Compound  Symmetry  Case  Method  Remark  Result  measured
Ba24Hf5WO36  P-3  -  r2SCAN meta-GGA  the magnetic order is undecided  net magnetic moment 0.03 μB/atom  -
rubidium metavanadate (RbVO3)  Pbcm  -  HSE06 hybrid DFT  -  theoretical least direct gap 4.72 eV; theoretical band gap with spin-orbit coupling 4.68 eV  band gap 3.1 eV (powder, 295 K, diffuse reflectance)
CuCrTeO6  Pc  (010) surface  r2SCAN+U  -  surface energy 0.80 J/m2  -
AgCuHgSnTe4  I-4  (101) surface  the study of adsorption in HSE06+D4 (starting from r2SCAN+rVV10's structures)  -  adsorption energy of O by HSE06+D4 1.56 eV  -